According to DFT (PBE), Heusler TiCo2Mn has a volume of 12.5 Å³/atom.

According to DFT (PBEsol), Cs2Y2Hg2SeS5 (Amm2, #38) has a volume of 28.4 Å³/atom.

According to optB88-vdW, AlGa2B3N3As3 (P-62m) has a volume of 16.5 Å³/atom.

According to DFT (PBE), RuIn3 (P42/mnm) has a volume of 23.0 Å³/atom.

At the rev-vdW-DF2 level, Janus PtSSe (P3m1) shows a volume of 19.9 Å³/atom.

According to Stillinger-Weber (force field), Hg2ZnTeS2 (Imm2) has a volume of 26.0 Å³/atom.

At the PET-MAD-S 1.6 (machine-learned potential) level, Li2Pd2PtSN8 (C2/m, #12) shows a volume of 10.6 Å³/atom.

At the PET-OMat-S (machine-learned potential) level, Al4SbAs3 (P-43m) shows a volume of 25.2 Å³/atom.

At the r2SCAN meta-GGA level, Li4Se3S (P3m1, #156) shows a volume of 18.6 Å³/atom.

According to vdW-DF-C09, MgPb3O4 (I4mm, #107) (remark: doubtful: it relaxed to a cell whose proportions differ from the given one's by over 8%) has a volume of 18.5 Å³/atom.

At the PET-OMat-S (machine-learned potential) level, HfTa2Mo3C6 (Pm, #6) shows a volume of 11.0 Å³/atom.

At the DFT (PBEsol) level, InTe (indium monotelluride) (P63/mmc, #194) shows a volume of 29.6 Å³/atom. Experimentally, InTe (Fm-3m) has a volume of 29.22 Å³/atom (diffraction).